| compound | space group | system | method | remark | result | lab value |
|---|---|---|---|---|---|---|
| scheelite-type CaZnF4 | - | - | r²SCAN | - | formation energy -3.42 eV per atom | - |
| Zr2Ge2PCl | P4mm | N replacing P (NP), 1 in 4 | AM05 | doubtful | density of electronic states g(E) within roughly 0.4 eV on either side of the Fermi level 0.243 states/eV per atom | - |
| Bi3Se4 | R-3m | - | PBE+D3(BJ) | - | lattice parameter along the a axis 4.320 Å; c 36.62 Å; ρ_calc 7.936 g/cm³; ⟨dNN⟩ 2.911 Å; avg. interlayer spacing 12.21 Å | a = 4.22, c = 40.4 Å (diffraction) |
| WMo3S6Se2 | P3m1 | Sb substituting for Se (next to 3 W), 1 in 6 | PBE | doubtful: it includes the strain energy of another functional's geometry | substitution energy E_sub 2.36 eV | - |
| ScAl2N3 | P-3m1 | neutral Al on the Sc site (AlSc), 36-atom cell, from the pure elements | PBE | - | E_form 0.55 eV | - |
| In3Al2As5 | Imm2 | - | SevenNet-0 (machine-learned potential) | - | formation energy -0.33 eV per atom | - |
| B1 LiF | - | (001) surface plane, 10.0 Å film | PBE+D3(BJ) | - | electron affinity (EA) 0.80 eV | LiF (Fm-3m): electron affinity = 1 eV (nanostructure, 15 nm nanocrystalline film on Si(001), not epitaxial, (e) |
| Li2VAlO4 | Pmmn | - | PET-OMat-S (machine-learned potential) | - | incompressibility 113 GPa | - |
| HgTe | F-43m | - | PBE+D4 | - | incompressibility 40 GPa | bulk modulus = 42.3 GPa (zincblende) |
| ilmenite-type ZnTiO3 | R-3 | (0001) surface plane, 18.8 Å film | LDA | - | calculated min. direct gap 3.038 eV | bulk ZnTiO3 (R-3): band gap = 3.1 eV |
| ScAl3N4 | Pmm2 | Sn substituting for Al (site 2 of 2), 1 in 12 | PBE | - | substitution energy E_sub 4.51 eV | - |
| Ti | P6/mmm | Hf substituting for Ti (11-fold site), 5.56% Hf | PBEsol | - | density of electronic states g(E) within roughly 0.4 eV on either side of the Fermi level 1.137 states/eV per atom | - |
| PtAu5 | C2/m | - | WC | - | density of electronic states g(E) within roughly 0.2 eV on either side of the Fermi level 0.347 states/eV per atom | - |
| beta-Sn3N4 | P63/m | (0001) surface, 6.9 Å film | PBE+D3 | doubtful: it includes the strain energy of another functional's geometry | surface energy σ 1.66 J/m2 | - |
| Ga2S2Te | I41md | Pb replacing Ga (PbGa), 1 in 12 | r²SCAN | - | net spin magnetic moment per cell 1 μ_B; largest atomic spin magnetic moment 0.205 μ_B | - |
| MoSi2-type Zr2Pd | I4/mmm | - | WC | doubtful: the run may have ended in a false, metastable or unconverged electronic or spin state | density of electronic states g(E) within roughly 0.2 eV on either side of the Fermi level 1.659 states/eV per atom; Fermi-surface average of vF 2.355 10⁵ m/s | - |
| SnO | Pmn21 | free-standing 2D crystal, 1 layer | revTPSS | - | calculated band-gap energy 2.54 eV | SnO (P4/nmm): optical gap = 4.2 eV (nanostructure, 1 layer, electron energy-loss onset) |
| Cd3HgTe4 | Pm-3m | - | LDA | doubtful | density of electronic states g(E) within roughly 0.4 eV on either side of the Fermi level 0.401 states/eV per atom | - |
| TaMoS4 | Pmmn | - | LDA | doubtful | density of electronic states g(E) within roughly 0.4 eV on either side of the Fermi level 0.430 states/eV per atom | - |
| CrMoCN | P3m1 | (11-20) surface, 4.2 Å film | PBE | doubtful | ⟨dNN⟩ 1.958 Å; distance between the top and bottom atomic planes of the slab 2.765 Å; minimum distance between any two atoms 1.876 Å | - |
| Zn2SiGeP4 | I-4 | - | PBE | - | formation energy -0.28 eV per atom | - |
| Hg2TeS | P-4m2 | - | Stillinger-Weber (force field) | - | V/N 29.1 Å³/atom | - |
| Mg2Sb2Se3S3 | - | sheet | r²SCAN | doubtful: it includes the strain energy of another functional's geometry | enthalpy of mixing from the two-dimensional end members MgSbSe3 and MgSbS3 of the same structure type 1.701 meV atom⁻¹ | - |
| V2Al5 | P4/mbm | (100) surface, 9.0 Å film | PBEsol | - | ⟨dNN⟩ 2.622 Å; distance between the top and bottom atomic planes of the slab 8.229 Å; minimum distance between any two atoms 2.584 Å | - |